Task: estimate the HSE06 result for Rb3TbF6 [I4/m] (remark: 4f levels left out).
Answer: calculated band gap 8.1 eV

Task: estimate the HSE06 result for Li3CuCl4 [I4/mmm].
Answer: calculated band gap 3.4 eV

Q: What does r2SCAN give for BaMgCdAs2 [P3m1]?
A: The calculated band gap is 1.0 eV.

Task: estimate the HSE06 result for CsLi3Cl4 [I-4m2].
Answer: calculated band gap 7.0 eV

Task: estimate the rev-vdW-DF2 result for TlIrBr6 [R-3].
Answer: calculated band gap 0.0 eV

Task: estimate the r2SCAN result for ScZr2Sn [P4/mmm].
Answer: calculated band gap 0.0 eV

Q: What does HSE06 give for NaScF4 [Cc]?
A: The calculated band gap is 8.5 eV.

Q: What does r2SCAN+D4 give for Hg2ICl [I4mm]?
A: The calculated band gap is 2.1 eV.

Task: estimate the DD-r2SCANH with spin-orbit coupling result for CsCu3S2 [P-3m1].
Answer: calculated band gap 3.0 eV

Task: estimate the HSE06 result for TlAgTe [Pnma].
Answer: calculated band gap 1.1 eV

Task: estimate the GW (G0W0@r2SCAN) result for K2NaH3 [P-3m1] (start: r²SCAN).
Answer: calculated band gap 6.2 eV

Task: estimate the HSE06 result for Ba2MgTeO6 [Fm-3m].
Answer: calculated band gap 4.1 eV

Q: What does PBEsol give for Ta2O5 [I4_1/amd]?
A: The calculated band gap is 2.3 eV.
Measurements on Ta2O5 (phase not stated) find a band gap of 3.9 eV.

Task: estimate the HSE06 result for antifluorite Li2Se.
Answer: calculated band gap 3.8 eV

Task: estimate the G0W0 with spin-orbit coupling result for NbO(PO4) [Cc].
Answer: calculated band gap 5.6 eV

Task: estimate the r2SCAN+rVV10 result for SrSbI [P4/nmm].
Answer: calculated band gap 0.0 eV

Task: estimate the HSE06+D3 result for PbSnI4 [C2/m].
Answer: calculated band gap 2.5 eV

Task: estimate the r2SCAN result for CsKMg2F6 [P4/mmm].
Answer: calculated band gap 8.2 eV

Q: What does r2SCAN+rVV10 give for Nb3P2Te2 [R-3m]?
A: The calculated band gap is 0.0 eV.

Q: What does HSE06 give for RbIO3 [R3m]?
A: The calculated band gap is 3.8 eV.
Experiment gives it a band gap of 4.0 eV (powder).

Q: What does G0W0@HSE06 with spin-orbit coupling give for Cd2ZnTeO6 [P21/c] (start: HSE06)?
A: The calculated band gap is 3.6 eV.

Q: What does G0W0 with spin-orbit coupling give for KF3 [P4/mbm]?
A: The calculated band gap is 6.8 eV.

Q: What does r2SCAN give for V2B3 [Cmcm]?
A: The calculated band gap is 0.0 eV.

Task: estimate the an optimally tuned hybrid with spin-orbit coupling result for Cs4Br9Cl3 [Pm].
Answer: calculated band gap 4.8 eV

Task: estimate the GW (G0W0@r2SCAN) result for Cs2SnAs2 [Ibam] (start: r²SCAN).
Answer: calculated band gap 1.9 eV

Q: What does r2SCAN give for LuMn3BeSi [P-6m2]?
A: The calculated band gap is 0.0 eV.

Q: What does r2SCAN+rVV10 give for SbAsO3 [Pna2_1]?
A: The calculated band gap is 3.6 eV.

Task: estimate the HSE06 result for BaSrPb [Pnma].
Answer: calculated band gap 0.5 eV

Task: estimate the HSE06 result for BiHgF3 [R3m].
Answer: calculated band gap 3.2 eV

Task: estimate the r2SCAN result for BaPdIn [P2_13].
Answer: calculated band gap 0.0 eV

Task: estimate the DD-r2SCANH with spin-orbit coupling result for Cd3O(OH)4 [P-3m1].
Answer: calculated band gap 3.6 eV

Task: estimate the LDA result for Li2IrZn [F-43m].
Answer: calculated band gap 0.0 eV